[PBEsol] LiFeAs (P4/nmm), Ni substituting for Li, 1 in 8: a-axis lattice constant = 3.685 Å, length of lattice vector c = 6.016 Å, average distance from the impurity site to the 9 nearest atoms = 2.635 Å, relative change in mean atomic volume = -3.201 %
[PBEsol] InAl3N4 (P3m1): a-axis lattice constant = 3.207 Å, length of lattice vector c = 10.46 Å, mass per unit volume = 4.487 g/cm3, mean nearest-neighbour distance = 1.914 Å, average nearest-neighbor distance around In (CN = 4) = 2.096 Å
[PBE+D3(BJ)] MoWS3Se (P3m1), niobium-for-molybdenum substitution, 1/4 substitution: a-axis lattice constant = 3.206 Å, length of lattice vector c = 12.14 Å, average distance from the impurity site to the 6 nearest atoms = 2.487 Å, relative change in mean atomic volume = 0.483 %
[PBE+D3(BJ)] TiSnSe4 (P2/m): a-axis lattice constant = 5.812 Å, length of lattice vector b = 3.641 Å, length of lattice vector c = 6.595 Å, mass per unit volume = 5.741 g/cm3, mean nearest-neighbour distance = 2.596 Å, conventional unit cell angle β = 90.35 °
[PBEsol] Zn3STe2 (P3m1): a-axis lattice constant = 4.135 Å, length of lattice vector c = 10.11 Å, mass per unit volume = 5.360 g/cm3, mean nearest-neighbour distance = 2.472 Å, smallest interatomic separation = 2.316 Å
[PBEsol] trigonal Te (P3221): a-axis lattice constant = 4.297 Å, length of lattice vector c = 5.951 Å [observed: a = 4.46 Å (trigonal)]
[r²SCAN] In3PAsSb (Imm2): a-axis lattice constant = 4.381 Å, length of lattice vector b = 4.381 Å, length of lattice vector c = 18.53 Å, mass per unit volume = 5.342 g/cm3, mean nearest-neighbour distance = 2.651 Å, smallest interatomic separation = 2.602 Å
[PBEsol] Ti3ZrO8 (C222): a-axis lattice constant = 5.405 Å, length of lattice vector b = 9.893 Å, length of lattice vector c = 5.414 Å
[r²SCAN] rock salt YSe (Fm-3m), phosphorus-for-selenium substitution, 1/16 substitution: a-axis lattice constant = 5.757 Å, average distance from the impurity site to the 6 nearest atoms = 2.738 Å, relative change in mean atomic volume = -0.117 %
[PBEsol] ZrHfGe2O8 (I-4), nitrogen-for-oxygen substitution (site 2 of 2), 1/16 substitution: a-axis lattice constant = 4.875 Å, length of lattice vector c = 10.53 Å, average distance from the dopant site to its nearest neighbor = 1.823 Å, relative change in mean atomic volume = 0.826 %
[rev-vdW-DF2] Sn2AsBr (Pmn21): a-axis lattice constant = 4.183 Å, length of lattice vector b = 11.52 Å, length of lattice vector c = 4.899 Å, mass per unit volume = 5.517 g/cm3, mean nearest-neighbour distance = 2.784 Å, average interlayer distance d = 11.52 Å
[PBE] TiSi (Pnma), under +2.4% of biaxial strain in the (100) plane: a-axis lattice constant = 6.399 Å, length of lattice vector b = 3.738 Å, length of lattice vector c = 5.131 Å [observed: TiSi (Pnma): a = 6.55, b = 3.64, c = 4.99 Å (published cell of synthetic TiSi, on the paper's own axes)]
[PBEsol] Ni2KSe2 (I4/mmm): a-axis lattice constant = 3.876 Å, length of lattice vector c = 12.81 Å [observed: a = 3.904, c = 13.443 Å (diffraction)]
[PBE+D3(BJ)] NiClI (R3m): a-axis lattice constant = 3.712 Å, length of lattice vector c = 18.04 Å, mass per unit volume = 5.115 g/cm3, mean nearest-neighbour distance = 2.538 Å, average interlayer distance d = 6.012 Å
[PBEsol] Si3C2Ge (Pmm2), gallium-for-silicon substitution (site 2 of 4), 1/12 substitution: a-axis lattice constant = 3.128 Å, length of lattice vector b = 10.53 Å, length of lattice vector c = 4.832 Å, average distance from the impurity site to the 2 nearest atoms = 2.144 Å, relative change in mean atomic volume = 1.159 %
[PBE+D3(BJ)] WSSe (P-3m1), with +1.5% equibiaxial strain parallel to (0001) in the ordered crystal's frame: a-axis lattice constant = 3.264 Å, length of lattice vector c = 12.41 Å